First-principles data

## MgCdZn₄O₆ (space group Cm, No. 8), shear strain of +3.6% between the [001] and [010] directions
DFT-PBEsol results
computed smallest direct gap: 0.715 eV

## SrZrO₃ (space group Imma, No. 74), biaxial ε∥ = -2.4%, (001) plane
HSE06@PBE results
computed smallest direct gap: 5.492 eV

## cubic PbHfO₃
revTPSS results
computed smallest direct gap: 2.432 eV
experiment: PbHfO3 (perovskite, Pbam): band gap 3.4 eV (optical measurement)

## Ge₆SeTe₅ (space group Cm, No. 8), biaxial ε∥ = +2%, (001) plane
HSE06@PBE results
computed smallest direct gap: 1.050 eV

## α-cristobalite SiO₂, uniaxial strain ∥ [110]: -1%
HSE06@PBE results
computed smallest direct gap: 7.347 eV
experiment: unstrained SiO2 (P42/mnm): optical gap 8.75 eV (single crystal, 290 K, optical absorption threshold)

## CdZnW₂O₈ (space group P2, No. 3), +3% strain along the [010] axis, no transverse cell relaxation
DFT-PBEsol results
computed smallest direct gap: 2.953 eV

## hexagonal diamond Si (space group P6₃/mmc, No. 194)
GW (G₀W₀@PBE) results
computed smallest direct gap: 1.651 eV
experiment: Si (Fd-3m): smallest direct gap 3.4 eV (298 K, at Γ)

## YSc₂In₂N₅ (space group Imm2, No. 44), biaxial ε∥ = +1%, (001) plane
DFT-r2SCAN results
computed smallest direct gap: 1.474 eV

## SrSc₂HfO₆ (space group R32, No. 155)
PBE0 results
computed smallest direct gap: 5.201 eV

## AlB₃N₄ (space group Imm2, No. 44), under an applied pressure of 6 GPa
GFN1-xTB (tight binding) results
computed smallest direct gap: 1.123 eV

## CsGeI₂Br (space group Pmmm, No. 47), biaxial ε∥ = +2%, (001) plane
GW (G₀W₀@PBE) results
computed smallest direct gap: 2.589 eV

## Al₃Ga₂P₄As (space group R3m, No. 160)
DFT-PBE results
computed smallest direct gap: 1.364 eV